At the GGA-PBE level, C_{N} (next to 2 Hf, 2 Ti and 2 Zr) in ordered Hf0.25Zr0.5Ti0.25N [Cmmm] (C doping level: 12.5%) shows a DOS within ~0.4 eV of E_F of 0.358 states/eV per atom.

According to GGA-PBEsol, NbW3 [Cmmm] has a frequency of the lowest Γ-point optical mode (negative values denote imaginary frequencies) of 96.32 cm^-1.

According to HSE06@PBE, a nanosheet of ordered Hf0.75Zr0.25S2 [P2/m] (2 layers thick) has a calculated E_g^dir of 2.033 eV.

According to GGA-PBEsol, the FeB-type titanium monosilicide (100) surface [Pnma] (12.9-Å-thick slab) has a DOS within ~0.2 eV of E_F of 0.534 states/eV per atom.

Measurements on KO3Cl (P21/m) find a volume of 17.05 Å³/atom (diffraction). According to r²SCAN, KO3Cl phase II [R3m] has a V/N of 15.9 Å^3/atom.

According to LAK, La8O8TeSSe2 [C2/m] has a m_e* of 0.88 mₑ.

At the AM05 level, BiFe2AlO6 [R3] shows a maximum local spin moment of 3.678 Bohr magnetons.

At the PET-OMat-S (machine-learned potential) level, TiTaGe2Si2 [F222] shows a bulk modulus of 143 GPa.

As measured, bulk In2O3 (cubic, Ia-3) has a band gap of 2.8 eV. At the GGA-PBE level, the (100) surface of In2O3 [C2/m] (12.9 Å film) shows a calculated E_g^dir of 0.936 eV.

At the LDA level, a sheet of GeSb2SeTe3 [R3m] (1 layer) shows an E_f of -0.07 eV per atom.

At the revPBE+D3(BJ) level, In4TeSe2S [P3m1] shows a calculated width of the largest electronic gap close to E_F of 0.241 eV and a calculated E_LUMO − E_HOMO of 0.241 eV.

According to MACE-MPA-0 (machine-learned potential), the (11-20) surface of Li5NCl2 [R-3m] (3.6 Å film) has a surface energy of 0.37 J/m².

At the GGA-PBEsol level, NbP [P-6m2] shows a V/N of 15.6 Å^3/atom.

At the SevenNet-l3i5 (machine-learned potential) level, the rock-salt lead selenide (001) surface (6.2-Å-thick slab) shows a surface energy of 0.11 J/m².

According to GGA-PBE, the K3BrI2 (10-10) surface [P-3m1] (4.3-Å-thick slab) has an ionization potential (IP) of 5.18 eV.

In the lab, MoSe0.5S1.5 (alloy, P63/mmc) shows an optical gap of 1.79 eV (1 layer, photoluminescence). At the LDA level, a nanosheet of ordered MoSe0.5S1.5 [Cm] (1-layer) shows a calculated bandgap energy of 1.71 eV.

According to GGA-PBEsol, In_{Ge} (4-fold site) in Ge2SiN4 [R3m] (sublattice concentration 1/8) has a cell parameter a of 5.766 angstrom, a length of lattice vector c of 14.18 angstrom, an average nearest-neighbor distance at the 4-coordinate dopant site of 2.025 angstrom and a relative change in volume per atom of 3.588 %.

According to r²SCAN, a (110) slab of gallium antimonide (≈9 Å thick, Sb → P substitution at the outermost Sb sites) has an ionization potential (IP) of 5.07 eV.

According to GGA-PBEsol, PdAu [P2/m] has a V/N of 15.7 Å^3/atom.

In experiments on Co2B (I4/mcm), the ordered moment is 0.8 μB (tetragonal CuAl2-type, for Co). According to LDA, dicobalt boride [I4/mcm] has a DOS within ~0.2 eV of E_F of 1.059 states/eV per atom, a spin polarisation in the vicinity of the Fermi level of -52.29 % and a maximum local spin moment of 1.040 Bohr magnetons.

At the GGA-PBEsol level, Na3Li3ZnGa2 [Cm] shows a ρ_calc of 2.491 g cm⁻³, a nearest-neighbor distance averaged over all atoms of 2.733 angstrom, a cell parameter a of 8.585 angstrom, a b-axis lattice constant of 4.996 angstrom, a length of lattice vector c of 9.660 angstrom and an angle between the a and c axes of the conventional cell of 108.6 °.

At the GGA-PBE level, Sn3O4 [P42/mbc] shows a direction-averaged hole mass m_h (harmonic mean) of 1.036 mₑ.

At the rev-vdW-DF2 level, Hf4ZrN5 [Immm] shows a V/N of 11.6 Å^3/atom.

At the GGA-PBEsol level, TaMoS3Se [P3m1] shows a DOS within ~0.4 eV of E_F of 0.350 states/eV per atom.

At the HSE level, a nanosheet of Ga3TeSeS shows a calculated bandgap energy of 2.53 eV.

According to AM05, neutral Va_{Ge} in ordered Sn0.5Ge0.5O2 [Cmmm] (pure-element reservoirs, 24-atom supercell) (remark: doubtful: it includes the strain energy of another functional's geometry) has an energy of formation of 10.88 eV.

According to LDA, orthorhombic nickel germanide [Pnma] has an E_f of -0.39 eV per atom.

According to GGA-PBEsol, F_{O} (site 1 of 4) in ordered Mg0.25Zn0.75O [Cm] (-2.4% biaxial strain in the (11-20) plane, 1/16 doping) has a cell parameter a of 5.488 angstrom, a b-axis lattice constant of 3.384 angstrom, a length of lattice vector c of 10.10 angstrom, an average nearest-neighbor distance at the 4-coordinate dopant site of 2.127 angstrom and a relative change in volume per atom of 1.393 %.

At the GGA-PBE level, CaMg2AsN [C2/m] shows a m_e* of 0.17 mₑ.

At the revPBE level, Re2Al [I4/mmm] shows a DOS within ~0.4 eV of E_F of 0.431 states/eV per atom.

According to GGA-PBE, Ta4Cu3PtAl8 [Immm] has a calculated bandgap energy of 0.00 eV.

According to PET-OMat-S (machine-learned potential), Sb2SeTe2 [Pm] has a frequency of the lowest Γ-point optical mode (negative values denote imaginary frequencies) of 37.76 cm^-1.